Calculated properties

r²SCAN+rVV10 gives Lu2CdS4 [Fd-3m] a static k value of 12.6.
r²SCAN gives YTcSi [P4/nmm] a maximum local magnetic moment of 0.51 μ_B, a μ_0M_s of 0.04 T, an absolute spin polarisation at the Fermi level of 37 % and a FM stabilisation energy against the most favourable competing order of 9.8 meV per magnetic atom.
HSE06 predicts that orthorhombic BiK2CsF6 [Cmmm] has a ΔEf of -2.64 eV/atom.
r²SCAN gives tetragonal KIBr2Cl2 [I4cm] a r2SCAN-calculated ε_inf of 3.99.
r²SCAN+rVV10 predicts that hexagonal Li12Rb2S7 [P-6] has a magnetic moment per atom of 0.00 μB/atom.
a learned potential, on a structure that the potential relaxed and DFT didn't gives rhombohedral Au2BaH2 [R3m] a volume of the MLFF-optimized structure without DFT optimization of 19.68 Å³/atom, a MLIP formation energy (MLIP-relaxed structure, no DFT relaxation) of -0.331 eV/atom and a MLIP energy above competing phases (MLIP-relaxed structure, no DFT relaxation) of 85 meV/atom.
r²SCAN, quasi-harmonic to first order gives tetragonal AlGe3Si6 [I-4m2] a r²SCAN orientation-averaged coefficient of linear thermal expansion at 300 K of 3.4 ppm/°C, a mean linear CTE (300–1000 K, r2SCAN) of 4.3 ppm/°C and a r2SCAN Grüneisen parameter γ at 300 K of 0.50.
r²SCAN predicts that hexagonal AlPdO2 [P63/mmc] has a magnetic moment per atom of 0.00 μB/atom.
r²SCAN+D4 gives ScZr2O5Br [Pmmn] (remark: without LO-TO splitting) a top zone-centre optical mode of 653 cm⁻¹.
r²SCAN+rVV10 predicts that monoclinic HgLaI5 [Pm] has a magnetic moment per atom of 0.00 μB/atom.
DD-r²SCANH with spin-orbit coupling predicts that orthorhombic Ag3LiO2 [Ibam] has a calculated VBM–CBM gap of 2.01 eV.
G₀W₀@r²SCAN (with r²SCAN's spin-orbit coupling added) gives rhombohedral KRbCs2Br4 [R-3m] a smallest direct bandgap in single-shot GW (G₀W₀) with spin–orbit effects of 7.16 eV and a calculated energy difference between the lowest direct and fundamental quasiparticle gaps (G₀W₀ including spin–orbit coupling) of 0.00 eV.
r²SCAN+rVV10 predicts that monoclinic V2PdS6 [C2/m] has a magnetic moment per atom of 0.00 μB/atom.
DD-RSH-CAM with spin-orbit coupling predicts that SrLa4Ti4O15 [P3c1] has a calculated VBM–CBM gap of 5.57 eV. When SrLa4Ti4O15 (P-3c1) is measured, the band gap is 3.82 eV (powder, diffuse reflectance onset).
r²SCAN predicts that orthorhombic In2Ba3Ge2 [Immm] has a ΔEf of -0.66 eV/atom.
PBEsol, at 300 K with vibrations predicts that cubic Re3As7 [Im-3m] has a finite-temperature volume V at 300 K (DFT-PBEsol, vibrations included) of 16.85 Å³/atom. When it is measured, the volume is 16.55 Å³/atom (diffraction).